Task: estimate the DFT-PBEsol result for AuRhSn2 [P-3m1, #164] (remark: without LO-TO splitting).
Answer: highest-frequency Γ mode without LO–TO splitting 211 1/cm

Task: estimate the PET-OMAD-S (machine-learned potential) result for Ag3BiS4 [I-42m, #121] (lattice fixed to that of Ag3BiSe4) (remark: without LO-TO splitting).
Answer: highest-frequency Γ mode without LO–TO splitting 217 1/cm

Task: estimate the r2SCAN-L result for Ta2W7 [P-3m1, #164].
Answer: electronic density of states near the Fermi level (within about 0.2 eV) 0.345 states/eV per atom

Task: estimate the DFT-r2SCAN result for AlB2N3 [I-4m2, #119] (biaxially strained by +2.25% in the (110) plane).
Answer: unit-cell edge length a 2.721 Å, cell parameter along the c axis 12.16 Å, D_calc 3.346 g/cm³, average nearest-neighbor distance 1.664 Å, distance from nitrogen to the closest atom in its first coordination shell 1.628 Å and maximum first-shell N–neighbour separation r_max 1.635 Å

Task: estimate the DD-RSH-CAM result for Hg2MgS5Zn2 [Imm2, #44].
Answer: computed bandgap energy 2.16 eV

Task: estimate the DFT-PBEsol result for V6Mo3Al2Zn [Immm].
Answer: lowest optical phonon frequency at Γ (imaginary shown as negative) 77.91 1/cm

Task: estimate the TM result for YSb [P63/mmc].
Answer: mean atomic volume 28.6 Å³ per atom
When YSb (Fm-3m) is measured, the volume is 29.28 Å³/atom (diffraction).

Q: What does DFT-r2SCAN give for BaCa [Pmmn, #59]?
A: The mean atomic volume is 52.6 Å³ per atom.

Q: What does HISS+SOC give for C2WZr [R-3m, #166]?
A: The computed bandgap energy is 0.00 eV.

Q: What does RPA@r2SCAN give for CaCd3O4 [Pm-3m]?
A: The E_f is -1.76 eV/atom.

Task: estimate the PBEsol0 result for As2Ga4GeSe [I-42m, #121].
Answer: mean atomic volume 22.6 Å³ per atom

Q: What does PET-MAD-S 1.6 (machine-learned potential) give for CdSb4TeTl4 [R3m, #160] (lattice fixed to that of CdTl4Sb4Se) (remark: without LO-TO splitting)?
A: The highest-frequency Γ mode without LO–TO splitting is 171 1/cm.

Task: estimate the PET-OMAD-S (machine-learned potential) result for Ag2In2La [Fmmm, #69] (remark: doubtful: it relaxed to a cell whose proportions differ from the given one's by over 8%).
Answer: mean atomic volume 23.8 Å³ per atom

Task: estimate the MACE-MPA-0 (machine-learned potential) result for Ag2LuO4Y3 [Amm2, #38].
Answer: G_H 30.34 GPa, Hill-averaged Young's modulus 79.66 GPa, max. Γ phonon freq. (computed cell) 536.7 1/cm, energy relative to the composition-weighted average of Y2AgO2 and Lu2AgO2 in their I4/mmm forms -0.313 meV/atom, ν (Hill average) 0.313 and polycrystalline longitudinal elastic wave velocity v_l 4.137 km/s

Task: estimate the r2SCAN+D3(BJ) result for Cl3HgLi [C2/m, #12].
Answer: mean atomic volume 24.3 Å³ per atom

Task: estimate the PET-OMAD-S (machine-learned potential) result for GaYZn [P6_3mc, #186].
Answer: E_f -0.64 eV/atom